First-principles data

* Ga₃B₂SbN₃As₃ [#157], pressure: 1.5 GPa: PBEsol density of electronic states g(E) within roughly 0.4 eV on either side of the Fermi level 0.203 states/eV per atom
* MgZnSSe [Pm], -1.6% biaxial strain in the (001) plane: N12 relative permittivity εr (electronic contribution, averaged over directions) 5.129, long-wavelength refractive index n∞ averaged over polarisation directions 2.265
* KGdTe2 [R-3m]: PBEsol bulk modulus B0 29 GPa
* PSF₃ [#31], pressure: 2 GPa: HSE06+BSE lowest direct exciton binding energy 2.167 eV, spectral position of the lowest-energy bright exciton 4.139 eV, refractive index at 589 nm including excitonic effects 1.670
* C₁₄H₈ClNO₂ [#19], pressure: 4.5 GPa: HSE06+D3(BJ) (remark: doubtful: the cell isn't fully relaxed) V/N 8.6 A^3/atom [lab value: C14H8ClNO2 (P212121) at ambient pressure: volume 10.99 Å³/atom (294 K, diffraction)]
* WPt5 [Amm2]: PET-OMat-S (machine-learned potential) modulus of rigidity (Hill average) 72.44 GPa, Young's modulus (Voigt–Reuss–Hill average) 198.3 GPa, Poisson's ratio (Hill) 0.369, longitudinal wave speed cL in a polycrystal 4.119 km s⁻¹, isotropic aggregate VS 1.878 km s⁻¹, Debye temperature derived from elastic moduli 252.1 K
* CuAu-ordered Ga₂PAs, +1% equibiaxial strain in (001): LDA energy difference ΔE with respect to the unstrained lattice 1.722 meV per atom, avg. in-plane stress (+ = tension) 1.285 GPa
* Ir₄In₃Sn₃ [#10]: HSE06 (remark: without LO-TO splitting) highest-frequency Γ mode without LO–TO splitting 204 1/cm
* CuBSeS [P-4]: M06 calculated Eg 3.46 eV
* VPd₆In [#123], pressure: 2.5 GPa: PBEsol density of electronic states g(E) within roughly 0.2 eV on either side of the Fermi level 0.548 states/eV per atom, spin polarization near EF 22.66 %, maximum atom-resolved spin moment 0.170 Bohr magnetons
* UNi₆Ge₆ [#191]: PBEsol bulk modulus B0 162 GPa
* Mg3Y3PtAuAl [P-6]: LDA (remark: doubtful) density of electronic states g(E) within roughly 0.2 eV on either side of the Fermi level 0.826 states/eV per atom
* Nb₈Pd [#69]: r2SCAN+SOC V/N 17.6 A^3/atom
* ZrCoGe [#194]: mBEEF density of electronic states g(E) within roughly 0.2 eV on either side of the Fermi level 0.800 states/eV per atom
* hexagonal SrNiO₃, under uniaxial strain of +1.5% in the [11̄00] direction: HSE06 unit-cell edge length a 5.439 angstrom, cell length c 4.727 angstrom, mass per unit volume 5.380 g cm⁻³, mean nearest-neighbour distance 2.015 angstrom, minimum first-shell coordination distance d_min of Sr 2.685 angstrom, longest Sr–neighbour distance in the first coordination sphere 2.934 angstrom [lab value: unstrained SrNiO3 (P63/mmc): a = 5.355, c = 4.86 Å]
* CrPt3Te8 [C2/m]: rev-vdW-DF2 magnetization M 0.23 μB per atom
* PbZn3S2Se2 [Pmm2]: HLE17 (remark: doubtful) hole effective mass mh* harmonically averaged over directions 1.193 m0
* Co3Si [P63/mmc], -3% uniaxial strain along [1-100]: r²SCAN average transverse strain 0.825 %
* SrZnSn₂ [#63], at the lattice parameters of SrAuSn₂: r²SCAN mean nearest-neighbour distance 2.917 angstrom, mean bond length between the Zn site and its 5 nearest neighbours 2.780 angstrom
* wolframite-type FeWO₄, +2.25% equibiaxial strain in (001): MVS magnetization M 0.67 μB per atom
* hcp Mg: PBEsol (remark: doubtful) density of electronic states g(E) within roughly 0.2 eV on either side of the Fermi level 0.376 states/eV per atom
* BiSb₃S₃ [#166]: r2SCAN+D3(BJ) mass per unit volume 5.897 g cm⁻³, mean nearest-neighbour distance 2.779 angstrom, unit-cell edge length a 4.062 angstrom, cell length c 79.26 angstrom, average first-shell bond length around the S site 2.829 angstrom
* RuNi₂Pt₂Pd [#123], -1% equibiaxial strain in (001): PET-OMat-S (machine-learned potential) energy difference ΔE with respect to the unstrained lattice 2.239 meV per atom, avg. in-plane stress (+ = tension) -2.681 GPa
* Co₄PdCu [#174], under uniaxial strain of +0.8% in the [112̄0] direction: TM magnetization M 1.23 μB per atom